rVV10 run on monoclinic ordered Sc₂P₀.₅As₀.₅Bi (P2/m) finished: volume = 23.7 Å³/atom
SevenNet-l3i5 (machine-learned potential) run on monoclinic Nb₆Cr (C2/m), under uniaxial strain of +1% in the [100] direction finished: volume = 17.6 Å³/atom
HSE06 run on rhombohedral Sc₂RuCo₃ (R-3m) finished: volume = 15.2 Å³/atom
r²SCAN run on Ca4TeO3 (Pm-3m) finished: volume = 19.8 Å³/atom
r²SCAN run on rhombohedral ordered In₀.₆Al₀.₄As₀.₂Sb₀.₈ (R3m), (10-10) in-plane biaxial strain of +2% finished: volume = 32.3 Å³/atom
PET-OMAD-S+D3(BJ) (machine-learned potential) run on W3MoS8 (Pmm2) finished: volume = 16.5 Å³/atom
Stillinger-Weber (force field) run on Cd4Hg2S3TeSe2 (Cm) finished: volume = 27.2 Å³/atom
HSE06 run on tetragonal ZrPt₅Sb (P4/mmm) finished: volume = 17.5 Å³/atom
BEEF-vdW run on tetragonal BaCdCu₂Zn (I-4m2) finished: volume = 23.3 Å³/atom
r²SCAN run on monoclinic ordered CaSn₀.₅Ge₀.₅Se₂ (P2/m), (001) in-plane biaxial strain of -2.25% finished: volume = 25.3 Å³/atom
r²SCAN run on rhombohedral CsKLiSb (R3m) (remark: doubtful: two programs disagree under PBEsol) finished: volume = 41.8 Å³/atom
r²SCAN+SOC run on RuGe2 (C2/m), at 20 GPa finished: volume = 14.1 Å³/atom
PBEsol run on rhombohedral NaAsTe₂ (R3m) finished: volume = 28.3 Å³/atom
PBEsol run on hexagonal ScZn₂ (P6/mmm), (0001) in-plane biaxial strain of -3% finished: volume = 16.1 Å³/atom
PET-OMat-S (machine-learned potential) run on Ta5Rh (P4/mmm), +1% biaxial strain in the (001) plane finished: volume = 17.7 Å³/atom
HSE06 run on tetragonal TaVSi₂As₂ (P4mm) finished: volume = 15.0 Å³/atom
PBEsol run on PtPd2NiGe2 (P-4m2) finished: volume = 14.4 Å³/atom
HSE06 run on monoclinic Na₂CaHfTe₄ (P2/m) finished: volume = 30.6 Å³/atom
LDA+U run on tetragonal BaAg₂GaGe (I4mm) finished: volume = 21.6 Å³/atom
PBEsol run on orthorhombic V₂CuS₄ (Imm2), 5 GPa finished: volume = 16.4 Å³/atom
r²SCAN+D3(BJ)-ATM+SOC run on tetragonal Mg₂La₄TlGaN₂ (I4/mmm) finished: volume = 23.1 Å³/atom
PBEsol run on tetragonal ordered BeSe₀.₂₅Te₀.₇₅ (P-4m2), 2 GPa finished: volume = 20.2 Å³/atom
PBEsol run on orthorhombic Zr₃Mo (Imma) finished: volume = 19.8 Å³/atom
AM05 run on rhombohedral Ti₂CoIr₃ (R-3m) finished: volume = 14.5 Å³/atom
PBEsol run on tetragonal BeCdSn₂As₄ (I-4) finished: volume = 24.7 Å³/atom
r²SCAN run on rhombohedral BeZn₄SeTe₄ (R3m) finished: volume = 26.2 Å³/atom
MACE-MPA-0 (machine-learned potential) run on orthorhombic CaCo₂SiP (Fmm2) finished: volume = 14.8 Å³/atom
PET-OMAD-S+D3(BJ) (machine-learned potential) run on triclinic MgBi₄O₈ (P-1), (001) in-plane biaxial strain of -2% finished: volume = 14.3 Å³/atom
rev-vdW-DF2 run on rhombohedral Bi₂S₂Se (R-3m), under uniaxial strain of +0.8% in the [1-100] direction finished: volume = 27.6 Å³/atom
SCAN run on cubic RuPtP (F-43m) finished: volume = 14.1 Å³/atom
r²SCAN+D3(BJ) run on Y3Cu3SiGe2 (P-62m) finished: volume = 18.0 Å³/atom
LDA run on TiN (P-6m2) finished: volume = 9.3 Å³/atom; vs observed: TiN (Fm-3m): volume = 9.49 Å³/atom (diffraction)